First-principles data

Within rVV10, C32H30O8S2 (P-1, #2) (under 1 GPa) (remark: doubtful: the k-points may have missed a band edge, or a crossing of bands) is found to have an electron effective mass m* of 4.04 m₀.
AgZrNO (P4/mmm, #123) (under 2.5 GPa) was studied in r2SCAN-L, where its density of states within about 0.2 eV of the Fermi energy equals 0.239 states/eV per atom and its mean Fermi velocity ⟨vF⟩ equals 5.874 10⁵ m/s.
Within HSE06, ordered GeSe0.5Te0.5 (Cm, #8) is found to have a volume of 25.4 Å3/atom.
Within r2SCAN, GaNbO4 (P1, #1) (P1 atomic arrangement with 65% mixed pairs) is found to have a volume of 12.7 Å3/atom. Measurements on GaNbO4 (C2) find a volume of 12.59 Å³/atom (diffraction).
Within rMS-RPBEl, W3Pt2 (P63/mmc, #194) is found to have a density of states within about 0.2 eV of the Fermi energy of 1.132 states/eV per atom.
K2LiCrH6 (P-3m1) was studied in MS2, where its largest on-site spin moment equals 2.649 Bohr magnetons.
CuAuSn (I4/mmm, #139) (ε_biax = +1% in the (001) plane) was studied in PBEsol, where its density of states within about 0.2 eV of the Fermi energy equals 0.296 states/eV per atom, its strain energy equals 1.222 meV atom⁻¹ and its average in-plane normal stress (+ tensile, − compressive) equals 0.979 GPa.
Within HSE06+D3, CO2 (R-3c) (at 2 GPa) is found to have a calculated band gap Eg of 8.55 eV.
Within PET-OMat-S (machine-learned potential), Fe3Ir (P4/mmm, #123) is found to have an elastic stiffness constant C44 of 117.6 GPa, a Voigt-Reuss-Hill Poisson ratio ν_VRH of 0.295, a polycrystalline longitudinal elastic wave velocity vl of 5.031 km/s, a shear sound speed (polycrystalline) of 2.714 km/s and a θD from the mean sound velocity of 385.5 K.
Within r2SCAN, PbZnTe2 (I-42d) is found to have a calculated band gap Eg of 0.93 eV.
Within GAM, Ga2Al2NAs3 (P-4m2, #115) is found to have a photon energy at which the absorption coefficient reaches 10 μm⁻¹ of 1.753 eV, a spectral reflectance at 589 nm of 31.67 %, a refractive index at 589 nm of 3.424, an optical constant k at λ = 589 nm of 0.687, a refractive index at 193 nm of 1.399 and an optical constant k at λ = 193 nm of 2.591.
Within PET-MAD-S 1.6 (machine-learned potential), Au4AgGa (Cmmm) is found to have a formation energy per atom of -0.04 eV atom⁻¹.
2H-CuAlO2 (ε_biax = +0.5% in the (10-10) plane) was studied in PBEsol (remark: doubtful), where its hole effective mass (harmonic mean over directions) equals 8.579 m₀. When unstrained CuAlO2 (delafossite 3R, R-3m) is measured, the hole mass is 0.6 m_e (single crystal, in the basal plane, 300 K, ARPES).
Within HSE06, CaZn2Si2 (I4/mmm, #139) (remark: doubtful: it includes the strain energy of another functional's geometry) is found to have a formation energy per atom of -0.28 eV atom⁻¹.
C4H10NO5Re (Pca21, #29) (under 1 GPa) was studied in HSE06+D3, where its volume equals 8.9 Å3/atom. As measured, C4H10NO5Re (Pca21) at ambient pressure has a volume of 9.40 Å³/atom (100 K, diffraction).
Within LDA, PbMgSe2 (Pmmn, #59) is found to have a spectral reflectance at 589 nm of 45.09 %, a refractive index at 589 nm of 4.298, a refractive index at 193 nm of 1.509 and an optical constant k at λ = 193 nm of 1.620.